First-principles data

Compound	Space group	System	measured	Method	Volume [Å3/atom]
orthorhombic zirconium(IV) molybdate	-	+1% uniaxial strain along [001]	unstrained ZrMo2O8 (Pmn21): volume 17.87 Å³/atom (diffraction)	PET-MAD-S 1.6 (machine-learned potential)	18.1
trigonal Sn$_{2}$GeC$_{9}$	P3m1	-	-	r2SCAN+rVV10	9.6